Zr2NTe (space group P63/mmc) by DFT (LDA) -> formation energy -1.5 eV per atom
Mn3Te4 (space group R-3m) by rVV10 -> volume 26 Å³ per atom
SrCuSb (space group P63/mmc) by DFT-r2SCAN -> density 5.787 g/cm³, mean distance to the nearest neighbour 2.877 Å, mean distance from Sr to its 12 nearest neighbours 3.424 Å
chromium hexafluoride (space group R-3), at 4 GPa by r2SCAN+rVV10 (remark: doubtful) -> volume 11 Å³ per atom
bismuth(III) telluride (space group R3m) by TASK -> computed smallest direct gap 1.004 eV [experiment: Bi2Te3 (R-3m): smallest direct gap 0.18 eV]
HfGaAs (space group P4/nmm) by DFT-PBEsol -> lowest optical phonon at the zone centre (negative if imaginary) 59.03 cm⁻¹, resistivity from phonons at 300 K (in the basal plane) 27.62 μΩ cm, resistivity from phonons at 300 K (along c) 37.79 μΩ cm, electron-phonon coupling constant λ 0.947, electrons' mean free path at 300 K 3.706 nm
YPdZn (space group Cmcm) by BEEF-vdW -> formation energy -0.7 eV per atom
Rb2PI5 (space group I4mm) by DFT-r2SCAN -> formation energy -1.0 eV per atom
Mo2Ni (space group I4/mcm) by DFT-PBEsol (remark: without LO-TO splitting) -> highest zone-center phonon frequency 344 cm⁻¹
AlGaSe5 (space group I-4), at 2 GPa by PBEsol+D3(BJ) (remark: without LO-TO splitting) -> highest zone-center phonon frequency 384 cm⁻¹
barium peroxide (space group Immm) by MACE-MPA-0 (machine-learned potential) -> volume 19 Å³ per atom [experiment: BaO2 (I4/mmm): volume 16.52 Å³/atom (diffraction)]
α-SnS (space group Pnma), at 2 GPa by r2SCAN+rVV10 -> volume 23 Å³ per atom [experiment: SnS (Pnma) at ambient pressure: volume 24.54 Å³/atom (diffraction)]
PtSeTe (space group P21/m) by DFT (LDA) -> density of states within about 0.4 eV of the Fermi level 0.368 states/eV per atom
Ti2CuB2 (space group P4/mbm) by DFT-HSE06 -> density of states within about 0.2 eV of the Fermi level 0.339 states/eV per atom
ordered In0.6Ga0.4N (space group R3m) by PET-OMat-S (machine-learned potential) -> elastic constant C44 57.40 GPa, Poisson's ratio (Hill average) 0.283, Vickers hardness (empirical estimate) 10.12 GPa, longitudinal speed of sound in a polycrystal 5.879 km/s, transverse speed of sound in a polycrystal 3.234 km/s, elastic Debye temperature 441.6 K
AuAlTe2 (space group I-42d) by rev-vdW-DF2 (remark: without LO-TO splitting) -> highest zone-center phonon frequency 300 cm⁻¹
TaIrSi (space group F-43m) by DFT-r2SCAN -> lattice constant a 5.921 Å, density 12.84 g/cm³, mean distance to the nearest neighbour 2.564 Å, shortest distance from Ta to its first shell of neighbours 2.564 Å, longest distance from Ta to its first shell of neighbours 2.564 Å
Cd3PbSeTe3 (space group R3m) by DFT (LDA) -> computed smallest direct gap 0.748 eV
Pt2S3Te (space group P3m1) by r2SCAN+D3(BJ) -> density of states within about 0.2 eV of the Fermi level 0.130 states/eV per atom
Y2InGaN4 (space group Amm2) by PET-MAD-S 1.6+D3(BJ) (machine-learned potential) -> volume 16 Å³ per atom
rock salt tin(II) telluride (space group Fm-3m), -2.25% uniaxial strain along [001], other dimensions held by DFT-PBEsol (remark: without LO-TO splitting) -> highest zone-center phonon frequency 58 cm⁻¹ [experiment: unstrained SnTe (rock salt, Fm-3m): zone-centre TO phonon 3.2 meV (4 K)]
NbPt (space group P4/mmm) by BEEF-vdW -> density of states within about 0.2 eV of the Fermi level 0.646 states/eV per atom, mean Fermi velocity 5.876 10⁵ m/s, shear modulus (Hill average) 109.5 GPa, Young's modulus (Hill average) 281.8 GPa, elastic constant C11 403.8 GPa, elastic constant C12 85.55 GPa
ordered Al0.5In0.5O (space group I4mm), +1% uniaxial strain along [110] by r2SCAN+D4 -> energy relative to the unstrained cell 1.202 meV/atom, uniaxial stress, positive in tension 2.678 GPa
Na2LiSb (space group F-43m) by MACE-MPA-0+D3(BJ) (machine-learned potential) -> shear modulus (Hill average) 21.23 GPa, Young's modulus (Hill average) 53.03 GPa, elastic constant C11 54.10 GPa, elastic constant C12 25.75 GPa, elastic constant C44 27.83 GPa, Poisson's ratio (Hill average) 0.249
CN (space group Pnnm), +2.4% biaxial strain in the (010) plane by RS-DDH (remark: doubtful: the cell may not be fully relaxed) -> computed smallest direct gap 5.618 eV
Sn2ZrSiO6 (space group R3) by r2SCAN+rVV10 -> computed band gap 2.3 eV
ZrRuSe (space group F-43m), on the lattice of ZrRuTe by DFT-r2SCAN -> computed band gap 0.0 eV
WCo2Al3 (space group P4/mmm) by PET-OMAD-S (machine-learned potential) -> volume 13 Å³ per atom
Lu4PdPt3P4 (space group Fmm2) by DFT-HSE06 -> computed band gap 0.0 eV
HfAuZn2 (space group Fm-3m) by WC -> volume 16 Å³ per atom
LaCuSi2 (space group R-3m) by r2SCAN+rVV10 -> computed band gap 0.0 eV
CoNiCuAl3 (space group P3m1) by EAM (force field) (remark: without LO-TO splitting) -> highest zone-center phonon frequency 297 cm⁻¹